First-principles data

1. Sc6MnGa5 in Immm, #71, (001) slab, 20.8 Å slab: DFT (PBEsol) specific surface energy 1.39 J/m²
2. Ti2Pt2CoCu3 in Pm, #6: PET-OMat-S (machine-learned potential) bulk modulus K 174 GPa
3. Na2SrO2 in P-3m1, Y substituting for Sr, 1 in 6: r2SCAN meta-GGA unit-cell parameter a 3.734 Å, unit-cell edge length c 6.270 Å, average bond length at the dopant site (6 nearest neighbors) 2.380 Å, ΔV_atom/V_atom 0.683 %
4. Sc2PdSi2 in P4/mbm, #127: PET-OMAD-S (machine-learned potential) bulk modulus K 114 GPa
5. BaSr2AlO in Pmmm, #47: r²SCAN+rVV10 DOS near EF (about ±0.4 eV) 0.660 states/eV per atom
6. RbAu3Si in R3, #146, germanium at the silicon position, 1 of 7 replaced: r2SCAN meta-GGA substitution energy E_sub 0.19 eV
7. LiNb3O8 in P1, neutral Nb vacancy (site 3 of 3), 36-atom cell: DFT (PBEsol) (remark: doubtful: the moment doesn't fit the electron count, so bands are partly filled on this k-mesh) net spin magnetic moment per cell 2.346 Bohr magnetons, largest atomic spin magnetic moment 0.572 Bohr magnetons
8. TaS2 in R-3m, #166, platinum at the tantalum position, 1 of 8 replaced: r²SCAN+rVV10 DOS near EF (about ±0.4 eV) 0.462 states/eV per atom
9. V2O5 in Fdd2, #43, neutral vacant oxygen site (site 3 of 3), O-rich limit, 28-atom supercell: HSE06 hybrid DFT (remark: doubtful: it relaxed to a cell whose proportions differ from the given one's by over 8%) E_form 2.16 eV
10. MnFe6Co7 in P2/m: TM DOS near EF (about ±0.4 eV) 0.808 states/eV per atom, spin polarisation in the vicinity of the Fermi level -36.48 %, largest atomic spin magnetic moment 2.572 Bohr magnetons
11. CuAl2-type Fe2B: HSE06 hybrid DFT DOS near EF (about ±0.4 eV) 0.306 states/eV per atom, spin polarisation in the vicinity of the Fermi level -20.90 %, largest atomic spin magnetic moment 2.938 Bohr magnetons; vs lab value: ordered moment 1.9 μB (tetragonal CuAl2-type, for Fe)
12. BeAg2GeS4 in I-4, #82, indium at the germanium position, 1 of 4 replaced: r2SCAN meta-GGA substitution energy E_sub 0.19 eV
13. stannite Cu2ZnSiTe4 in I-42m, #121: DD-RSH-CAM calculated maximum bandgap in the neighbourhood of the Fermi energy 1.188 eV, calculated HOMO-LUMO energy gap ΔEHL 1.188 eV; vs lab value: band gap 1.47 eV (stannite, 300 K, direct)
14. WMn4Al in F-43m, Fe substituting for Mn, 1 in 16: DFT (PBEsol) DOS near EF (about ±0.4 eV) 1.228 states/eV per atom, spin polarisation in the vicinity of the Fermi level 5.83 %, largest atomic spin magnetic moment 1.135 Bohr magnetons
15. LiAuP2 in Cc, #9, copper at the gold position, 1 of 10 replaced: AM05 (remark: doubtful: it includes the strain energy of another functional's geometry) substitution energy E_sub 0.62 eV
16. Ag2GeTe3 in Cmc2_1, #36, (110) slab, 6.6 Å slab: HSE06 hybrid DFT ionization potential (IP) 5.66 eV